| Crystal | Symmetry | System | Theory | Remark | Result | measured |
|---|---|---|---|---|---|---|
| Al2BAs3 | I-4m2 | (001) in-plane biaxial strain of -0.75% | r2SCAN | - | lattice parameter a 3.748 Å; c 16.68 Å; mass density 4.106 g/cc; mean nearest-neighbour distance 2.298 Å; shortest As nearest-neighbour distance 2.195 Å; maximum first-shell bond length around arsenic 2.416 Å | - |
| NaAsS2 | Cc | - | r2SCAN | - | mean As–neighbor distance (3 nearest neighbors) 2.286 Å | - |
| MgNaAgSnS4 | I-4 | +2.4% axial strain in the [001] direction | r2SCAN | - | static dielectric constant κ 7.2 | - |
| Au2N2C2SO | Pm | - | r2SCAN+D3(BJ) | without LO-TO splitting | highest Γ-point phonon frequency 2270 1/cm | - |
| Cu2CdTiS2Se2 | Fmm2 | - | LDA | doubtful | direction-averaged hole mass m_h (harmonic mean) 0.883 m0 | - |
| LiO | P42/mnm | at 12 GPa | PBEsol | - | atomic volume 7.8 Å^3/atom | LiO (P63/mmc) at ambient pressure: volume 8.47 Å³/atom (diffraction) |
| Sc4Co | I4/m | (100) in-plane biaxial strain of -0.5% | MACE-MPA-0 (machine-learned potential) | - | softest optical mode frequency at q = 0 (negative if unstable) 96.98 1/cm | - |
| ScCdGaAl | Pmmm | keeping the ScZnGaAl lattice | r2SCAN | without LO-TO splitting | highest Γ-point phonon frequency 339 1/cm | - |
| As2S3 | Pmn21 | - | HSE06+D3(BJ) | without LO-TO splitting | highest Γ-point phonon frequency 407 1/cm | - |
| BaCaLaNbO6 | Cm | - | r2SCAN | - | mass density 5.521 g/cc; mean nearest-neighbour distance 2.133 Å; lattice parameter a 10.19 Å; lattice parameter b 6.030 Å; c 5.989 Å; interaxial angle β in the conventional cell 124.3 ° | - |
| V4GaC2P | P-6m2 | - | PET-OMAD-S (machine-learned potential) | - | Hill-averaged shear modulus G_H 120.0 GPa; Young's modulus E in the Hill approximation 297.4 GPa; elastic stiffness constant C11 315.4 GPa; elastic stiffness constant C12 89.50 GPa; elastic stiffness constant C13 150.7 GPa; elastic stiffness constant C33 305.4 GPa | - |
| Gd3GaO6 | R3 | - | MACE-MPA-0 (machine-learned potential) | - | atomic volume 13.9 Å^3/atom | Gd3GaO6 (Cmc21): volume 13.90 Å³/atom (293 K, diffraction) |
| TiWN2 | P-6m2 | - | r2SCAN+SOC | - | density of states within about 0.2 eV of the Fermi energy 0.407 states/eV per atom; average v_F 5.479 10⁵ m/s | - |
| LaAu2B2C | I4/mmm | - | HSE06 | - | softest optical mode frequency at q = 0 (negative if unstable) 46.48 1/cm | - |
| Cu2SnS3 | Imm2 | +2% biaxial strain in the (001) plane | HSE06 | doubtful | calculated minimum vertical band gap 0.554 eV | - |
| orthorhombic perovskite LaYO3 | - | under 6 GPa pressure | PBEsol | - | static dielectric constant κ 37.4 | LaYO3 (Pnma): static permittivity 29 (film, La2O3 and Y2O3 combined 1:1) |
| Pb3ZnSTe2Se | Pm | - | r2SCAN | - | CBM effective mass 0.28 m0 | - |
| TaZnGaSi | I-4m2 | - | PBEsol | - | elastic stiffness constant C13 72.35 GPa; elastic stiffness constant C33 259.9 GPa; elastic stiffness constant C44 79.07 GPa; Drude ħω_p (rms average over x, y and z) 4.316 eV; free-carrier plasma energy in the ab plane 4.569 eV; bare c-axis plasma frequency ω_p,c 3.759 eV | - |
| Ni2Al | I4/mmm | - | r2SCAN | - | atomic volume 11.3 Å^3/atom | - |
| Sc2S2Te | Immm | (100) in-plane biaxial strain of +4.5% | GW (G₀W₀@HSE06) | - | calculated minimum vertical band gap 2.712 eV | - |
| Ti4RuPd | P4/mmm | (001) in-plane biaxial strain of -2% | r2SCAN | - | lattice parameter a 3.017 Å; c 10.04 Å; mass density 7.248 g/cc; mean nearest-neighbour distance 2.677 Å; shortest Ru nearest-neighbour distance 2.631 Å; maximum first-shell bond length around ruthenium 2.631 Å | - |
| Ba2CaB2Te2Se4 | P-1 | - | PBEsol | - | CBM effective mass 1.08 m0 | - |
| RuTiAl | I4mm | - | LDA (VWN) | - | density of states within about 0.2 eV of the Fermi energy 1.397 states/eV per atom; average v_F 1.600 10⁵ m/s; maximum local spin moment 0.003 Bohr magnetons | - |
| MgMnNi2C | P4/mmm | - | LDA | not the ground state | net magnetic moment μ 0.23 μB/atom | - |